| Compound | Symmetry | Case | Theory | Remark | Result | experimental value |
|---|---|---|---|---|---|---|
| tetragonal PbTiO3 | P4mm | - | GW (G0W0@HSE06) | - | calculated minimum vertical band gap 4.464 eV | - |
| Mg2PbSiPAs3 | P1 | - | HSE06 hybrid DFT | - | calculated minimum vertical band gap 1.461 eV | - |
| intermetallic LuCuAl | P6_3mc | lattice fixed to that of LuCuSn | r2SCAN+SOC | - | calculated energy gap 0.00 eV | - |
| zinc-blende ZnSe | F-43m | - | PET-MAD-S 1.6 (machine-learned potential) | - | average lattice thermal conductivity at room temperature 20.95 W/m·K; lattice thermal conductivity (κ_xx + κ_yy + κ_zz)/3 at room temperature with one isotope per element 22.31 W/m·K | thermal conductivity = 18 W/(m K) (cubic, single crystal) |
| intermetallic LaTiPd2 | P4/mmm | - | MACE-MPA-0 (machine-learned potential) | - | ΔE_f -0.58 eV per atom | - |
| LaYBi2 | R-3m | -0.5% biaxial strain in the (10-10) plane | r2SCAN meta-GGA | - | lowest optical-branch frequency at the BZ center (negative for an imaginary mode) 83.42 cm^-1 | - |
| CoNiAl2 | P4/mmm | on the lattice of CoNiZn2 | r2SCAN meta-GGA | without LO-TO splitting | highest Γ-point phonon frequency 395 cm^-1 | - |
| Al4TeS5 | P1 | - | DFT (PBEsol) | - | G_H 22.51 GPa; E_VRH 56.12 GPa; maximum phonon frequency at Γ (simulation cell) 481.1 cm^-1; enthalpy of mixing ΔH_mix from the Cc end members Al2Te3 and Al2S3 24.04 meV/atom; Voigt-Reuss-Hill Poisson ratio ν_VRH 0.246; longitudinal sound speed in the polycrystalline material 4.806 km/s | - |
| lutetium osmium silicide (LuOs2Si2) | I4/mmm | - | AM05+U | - | volume 16.0 Å³/atom | - |
| Cd2Mg2STe2Se | Amm2 | - | DFT (PBEsol) | doubtful | ε_s 9.4 | - |
| palladium zinc phosphide (Pd5ZnP) | P4/mmm | - | vdW-DF3-opt1 | - | volume 14.6 Å³/atom | - |
| galena (lead sulphide) | Fm-3m | under uniaxial strain of +3% in the [110] direction | rVV10 | without LO-TO splitting | highest Γ-point phonon frequency 63 cm^-1 | unstrained PbS (Fm-3m): highest zone-centre phonon = 65 cm⁻¹ (at 300 K) |
| intermetallic Hf2V3Mn | R-3m | - | r2SCAN meta-GGA | - | mass density 10.07 g/cm³; average distance from each atom to its closest neighbor 2.603 Å; unit cell dimension a 5.238 Å; lattice constant c 11.75 Å; mean distance d_avg of the 6 nearest atoms from the V site 2.571 Å | - |
| copper indium scandium oxide (Cu2InScO4) | P2/m | - | DFT (PBEsol) | - | G_H 38.80 GPa; E_VRH 106.5 GPa; Voigt-Reuss-Hill Poisson ratio ν_VRH 0.373; longitudinal sound speed in the polycrystalline material 5.885 km/s; polycrystalline transverse sound velocity 2.651 km/s | - |
| intermetallic TaNb2Au6Pb3 | Cmmm | - | PET-OMAD-S (machine-learned potential) | - | volume 19.8 Å³/atom | - |
| intermetallic Nb2PtPd | P4/mmm | - | DFT-LDA | - | electronic density of states near the Fermi level (within about 0.2 eV) 0.675 states/eV per atom | - |